- PtPdSi in P42/mmc: PET-OMat-S (machine-learned potential) volume 15.7 Å³ per atom
- CaS3 in Pmm2, at 2 GPa: optB86b-vdW (remark: doubtful: the k-mesh, or the interpolation on it, may be too coarse) volume 20.5 Å³ per atom
- tetragonal Co1 Ru1 Si2 in P4/mmm: DFT (PBE) volume 11.7 Å³ per atom
- cubic Mg3 O1 Sn1 in Pm3̄m: DFT (PBE) volume 16.9 Å³ per atom
- orthorhombic Ag2 Al1 Cu2 in Immm, biaxial ε∥ = -1.2%, (100) plane: DFT (PBE) volume 14.8 Å³ per atom
- trigonal Au1 Cu5 Sn6 in P3̄m1: DFT (PBEsol) volume 19.0 Å³ per atom
- cubic Ga1 O4 V2 in Fd3̄m, biaxial ε∥ = +2%, (110) plane: PET-MAD-S 1.6 (machine-learned potential) volume 10.2 Å³ per atom
- orthorhombic As2 Cs2 Sn1 in Ibam: r2SCAN meta-GGA volume 40.6 Å³ per atom [experimental value: volume 39.40 Å³/atom (diffraction)]
- monoclinic As1 Mg1 O6 V1 in Cm: vdW-DF volume 13.3 Å³ per atom
- trigonal Ce2 Hf1 O6 in P3̄m1: DFT (PBEsol) volume 12.2 Å³ per atom
- orthorhombic Pd1 Pt2 Te3 in Cmc2₁: DFT (PBE) volume 22.1 Å³ per atom
- orthorhombic Co1 La2 O4 in Cmce, optimized starting from the Cmc2_1 phase: SevenNet-l3i5 (machine-learned potential) volume 14.1 Å³ per atom [experimental value: volume 13.50 Å³/atom (diffraction)]
- Ag: r2SCAN meta-GGA volume 17.3 Å³ per atom [experimental value: volume 16.87 Å³/atom (diffraction)]
- orthorhombic Al1 B3 N4 in Imm2, under an applied pressure of 6 GPa: GFN1-xTB (tight binding) volume 9.0 Å³ per atom
- spinel GeFe₂O₄, under an applied pressure of 6 GPa: r2SCAN meta-GGA volume 10.2 Å³ per atom [experimental value: GeFe2O4 (Fd-3m) at ambient pressure: volume 10.63 Å³/atom (diffraction)]
- ZnSnF6 in Pm, -1.5% biaxial strain in the (100) plane: DFT (PBE) volume 13.4 Å³ per atom [experimental value: unstrained ZnSnF6 (R-3): volume 13.55 Å³/atom (diffraction)]
- orthorhombic ordered SrZr₀.₅Ti₀.₅O₃ in Amm2: SevenNet-l3i5+D3(BJ) (machine-learned potential) volume 13.5 Å³ per atom
- GaAlSb2 in R3m: PET-MAD-S 1.6 (machine-learned potential) volume 29.2 Å³ per atom
- Sn4S2SeTe in Pm, -0.5% biaxial strain in the (001) plane: DFT-LDA volume 25.7 Å³ per atom
- rhombohedral C1 N1 Zr2 in R3̄m, biaxial ε∥ = +3%, (0001) plane: PET-OMat-S (machine-learned potential) volume 13.1 Å³ per atom
- orthorhombic Co1 P1 W1 in Pnma, -1% [010] uniaxial strain: DFT (PBEsol) volume 11.8 Å³ per atom
- Sr2PbNbO6 in P4/mmm: r2SCAN+rVV10 volume 14.6 Å³ per atom
- rocksalt InSe: rev-vdW-DF2 volume 25.9 Å³ per atom
- rhombohedral Cr1 Ga1 O3 in R32, biaxial ε∥ = +0.75%, (0001) plane: DFT (PBEsol) volume 9.7 Å³ per atom
- rhombohedral ordered Ga₀.₇₅In₀.₂₅Sb in R3m: DFT-LDA volume 29.3 Å³ per atom
- Pt5PdGe2Si in Amm2, +2.4% biaxial strain in the (001) plane: MACE-MPA-0 (machine-learned potential) volume 15.6 Å³ per atom
- fcc Ru: MACE-MPA-0 (machine-learned potential) volume 14.0 Å³ per atom [experimental value: Ru (P63/mmc): volume 13.57 Å³/atom (diffraction)]
- orthorhombic Hf1 O9 Pb3 Ti2 in Cmmm: DFT (PBEsol) volume 12.7 Å³ per atom
- rhombohedral Bi1 Fe2 O6 Ti1 in R3: DFT (PBEsol) volume 11.3 Å³ per atom
- orthorhombic ordered Ge₀.₅Si₀.₅O₂ in Cmmm, -2% [100] uniaxial strain: MACE-MPA-0+D3(BJ) (machine-learned potential) volume 8.6 Å³ per atom
- trigonal Bi1 Cu1 In1 Sn1 in P3m1: rSCAN volume 25.2 Å³ per atom
- rocksalt SnTe in Fm3̄m: r2SCAN meta-GGA volume 32.1 Å³ per atom [experimental value: volume 31.11 Å³/atom (diffraction)]